Simulation summary

| Formula | Symmetry | Case | Theory | Remark | Result | experiment |
|---|---|---|---|---|---|---|
| BaSrSn | Pnma | - | r²SCAN | - | mean vibrational wavenumber of the Ba sublattice 76 cm-1; mean vibrational wavenumber of the Sr sublattice 79 cm-1; mean vibrational wavenumber of the Sn sublattice 84 cm-1 | - |
| GaZrSbO6 | P42nm | - | r²SCAN | - | Ga root mean square displacement (1D RMSD) at 0 K 0.037 Å; Zr root mean square displacement (1D RMSD) at 0 K 0.034 Å; Sb root mean square displacement (1D RMSD) at 0 K 0.028 Å; O root mean square displacement (1D RMSD) at 0 K 0.053 Å | - |
| BaCaGeS4 | P21/m | valence-band holes | HSE06+SOC | - | thermoelectric power at 900 K and a carrier density of 1e+18 cm⁻³ 694 uV/K; thermoelectric power at 900 K and a carrier density of 1e+19 cm⁻³ 496 uV/K; thermoelectric power at 900 K and a carrier density of 1e+20 cm⁻³ 299 uV/K; thermoelectric power at 900 K and a carrier density of 1e+21 cm⁻³ 113 uV/K | - |
| LuScO3 | P63cm | - | r²SCAN | without LO-TO splitting | top zone-centre optical mode 712 cm-1 | - |
| Ca2YBiO6 | R3 | - | r²SCAN | - | no 2.045; refractive index nc (E ∥ c) 2.016 | - |
| CuAlHfS4 | Imma | - | r²SCAN | - | F_vib including zero-point energy at 50 K 41 meV atom⁻¹; F_vib including zero-point energy at 100 K 38 meV atom⁻¹; F_vib including zero-point energy at 200 K 23 meV atom⁻¹; F_vib including zero-point energy at 298 K -2 meV atom⁻¹; F_vib including zero-point energy at 600 K -119 meV atom⁻¹; F_vib including zero-point energy at 1000 K -333 meV atom⁻¹ | - |
| potassium sodium hexafluorosilicate (KNaSiF6) | Pnma | - | r²SCAN | - | mean atomic volume 13.4 A^3/atom | volume 13.94 Å³/atom (diffraction) |
| calcium carbide (CaC2) | I4/mmm | - | r²SCAN | - | frequency ω of the strongest infrared-active mode 232 cm-1; integrated IR intensity (strongest peak) 701 km/mol; sum of IR intensities 974 km/mol; highest LO frequency of the IR-active modes 404 cm-1 | - |
| La4O4Se3 | Amm2 | - | r²SCAN | - | max. phonon frequency 523 cm-1; zone-center wavenumber νLO of the highest longitudinal mode 508 cm-1; mean vibrational frequency 211 cm-1; equivalent Debye temperature for the first phonon frequency moment 406 K; maximum phonon gap 40 cm-1; vibrational zero-point energy 39.3 meV atom⁻¹ | - |
| PZT 20/80 (Pb5ZrTi4O15) | Cmm2 | valence-band holes | r2SCAN+SOC | - | max. power factor/τ (T = 300 K) 5.7 ×10¹⁰ W/(m K² s); max. power factor/τ (T = 600 K) 15 ×10¹⁰ W/(m K² s); max. power factor/τ (T = 900 K) 26 ×10¹⁰ W/(m K² s) | - |
| Sr2AgAuO4 | C2/m | at 300 K | r²SCAN | - | median mean free path (MFP) of heat-conducting phonons 23 nm; median velocity of the phonons responsible for heat conduction 2.0 km s⁻¹; thermal-conductivity-weighted median phonon lifetime 13 ps | - |
| BaBi2O6 | P-31m | - | r²SCAN | - | rms displacement of O along one axis at 0 K 6.3 pm; rms displacement of O along one axis at room temperature 12.0 pm; rms displacement of Ba along one axis at 0 K 4.1 pm; rms displacement of Ba along one axis at room temperature 10.8 pm; rms displacement of Bi along one axis at 0 K 3.1 pm; rms displacement of Bi along one axis at room temperature 9.1 pm | - |
| PtGeSe4 | C2/m | at 300 K | r2SCAN+rVV10 | - | median speed of heat-carrying phonons along the lowest-κ direction 1.2 km s⁻¹; median lifetime of the phonons responsible for heat conduction along the hardest heat-flow direction 96 ps | - |
| CuInSeS | I212121 | valence-band holes | r2SCAN+SOC | The undoped crystal's own electrons and holes change the coefficient by 10 μV/K or more up to 10¹⁸ per cm³ at 300 K, up to 10¹⁹ at 600 K and up to 10²⁰ at 900 K, and the second set's often at heavier doping and lower temperature too. Those values, of which some even have their sign reversed, hang on the gap, and on giving electrons and holes the same relaxation time. r2SCAN usually makes a gap too narrow. HSE06 gives these bands a gap of 0.97 eV | thermoelectric power at 900 K and a carrier density of 1e+18 cm⁻³ -89 uV/K; thermoelectric power at 900 K and a carrier density of 1e+19 cm⁻³ -16 uV/K; thermoelectric power at 900 K and a carrier density of 1e+20 cm⁻³ 301 uV/K; thermoelectric power at 900 K and a carrier density of 1e+21 cm⁻³ 168 uV/K | - |
| tungsten trioxide (WO3) | Pnma | - | r2SCAN+SOC | The undoped crystal's own electrons and holes change the coefficient by 10 μV/K or more up to 10¹⁹ per cm³ at 900 K, and the second set's often at heavier doping and lower temperature too. Those values hang on the gap, and on giving electrons and holes the same relaxation time. r2SCAN usually makes a gap too narrow. HSE06 gives these bands a gap of 1.95 eV | intrinsic a-axis conductivity normalised by the relaxation time τ at 900 K 0.025 ×10¹⁸ per Ω m s; intrinsic b-axis conductivity normalised by the relaxation time τ at 900 K 0.026 ×10¹⁸ per Ω m s; ratio of c-axis electrical conductivity to relaxation time at 900 K without doping 0.023 ×10¹⁸ per Ω m s | - |
| 6H-perovskite Ba3ZnSb2O9 | - | n-type conduction | r2SCAN+SOC | - | thermoelectric power at 600 K and a carrier density of 1e+18 cm⁻³ -441 uV/K; thermoelectric power at 600 K and a carrier density of 1e+19 cm⁻³ -249 uV/K; thermoelectric power at 600 K and a carrier density of 1e+20 cm⁻³ -92 uV/K | - |
| BaPr2CoS5 | I4/mcm | - | r²SCAN | - | average on-site harmonic force constant for barium 45 N/m; average on-site harmonic force constant for praseodymium 117 N/m; average on-site harmonic force constant for cobalt 151 N/m; average on-site harmonic force constant for sulfur 101 N/m | - |
| Ag(BF4)F | C2/c | - | r²SCAN | - | mean atomic volume 13.4 A^3/atom | Ag(BF4)F (P4/n): volume 12.86 Å³/atom (diffraction) |
| SrTeO3·H2O | P21/c | - | r2SCAN+rVV10 | - | percent change in lattice parameter a per 1% change in volume 0.56; Δb/b (%) per 1% ΔV/V 0.27; percent c-axis strain at 1% volumetric strain 0.19 | - |
| Zr2Pt2InSb | I-42d | - | r²SCAN | - | high-frequency relative permittivity 16.3; ionic dielectric constant 4.12; optical refractive index 4.04; refractive index anisotropy (Δn) 0.007; below-bandgap Fresnel reflectance 0.364; electronic dipole polarizability 25.9 Å³ per formula unit | - |
| Al2MoO6 | P42/mnm | holes | HSE06+SOC | - | thermoelectric power at room temperature and a carrier density of 1e+18 cm⁻³ 561 uV/K; thermoelectric power at room temperature and a carrier density of 1e+19 cm⁻³ 364 uV/K; thermoelectric power at room temperature and a carrier density of 1e+20 cm⁻³ 177 uV/K; thermoelectric power at room temperature and a carrier density of 1e+21 cm⁻³ 48 uV/K | - |
| Y(ClO4)3 | P63/m | - | r²SCAN | - | F_vib including zero-point energy at 50 K 94 meV atom⁻¹; F_vib including zero-point energy at 100 K 92 meV atom⁻¹; F_vib including zero-point energy at 200 K 81 meV atom⁻¹; F_vib including zero-point energy at 298 K 65 meV atom⁻¹; F_vib including zero-point energy at 600 K -17 meV atom⁻¹; F_vib including zero-point energy at 1000 K -176 meV atom⁻¹ | - |
| Zn(NH3)CO3 | Pna21 | - | r2SCAN+rVV10 | without LO-TO splitting | top zone-centre optical mode 3496 cm-1 | - |
| Cu2MgSn3S8 | R-3m | - | r²SCAN | - | high-frequency relative permittivity 8.94; ionic dielectric constant 5.42; optical refractive index 2.99; refractive index anisotropy (Δn) 0.128; below-bandgap Fresnel reflectance 0.249; electronic dipole polarizability 49.3 Å³ per formula unit | - |